Task: estimate the DFT (r2SCAN) result for ZrTi3O8 (No. 21).
Answer: computed VBM–CBM gap 2.7 eV

Q: What does r2SCAN+D3(BJ)-ATM give for HfTi2VO8 (Pm) (+1.6% uniaxial strain along [100])?
A: The computed VBM–CBM gap is 0.8 eV.

Task: estimate the hybrid DFT (HSE06) result for a 2D sheet of Mo2S3Se.
Answer: computed VBM–CBM gap 2.1 eV

Task: estimate the DFT (PBE) result for InGaAl2O6 (Cm) (+1% uniaxial strain along [100]).
Answer: computed VBM–CBM gap 2.2 eV

Q: What does HSE06@PBE give for PbHgS2 (P3m1) (on the lattice of PbCdS2)?
A: The computed VBM–CBM gap is 1.3 eV.

Q: What does rev-vdW-DF2 give for In2PBr (R3m)?
A: The computed VBM–CBM gap is 1.1 eV.

Task: estimate the DFT (r2SCAN) result for LaScAl2O6 (No. 125).
Answer: computed VBM–CBM gap 3.3 eV

Task: estimate the PBE+D3(BJ) result for WMoS3Se (P3m1) (+2% biaxial strain in the (0001) plane).
Answer: computed VBM–CBM gap 0.4 eV

Task: estimate the LAK result for GeHf2N4 (No. 6).
Answer: computed VBM–CBM gap 2.2 eV

Q: What does DFT (r2SCAN) give for GeSe (germanium monoselenide) (No. 72) (under 2 GPa pressure)?
A: The computed VBM–CBM gap is 0.0 eV.
When GeSe (Pnma) at ambient pressure is measured, the band gap is 1.2 eV (optical).

Task: estimate the DFT (PBE) result for Y2Cl3 (diyttrium trichloride) (No. 12) (+2.4% biaxial strain parallel to (001)).
Answer: computed VBM–CBM gap 0.7 eV
When Y2Cl3 (C2/m) is measured, the optical gap is 1.14 eV (at room temperature, from optical reflectance, on a pressed powder).

Q: What does WC give for TaRuIrCo (No. 47)?
A: The computed VBM–CBM gap is 0.0 eV.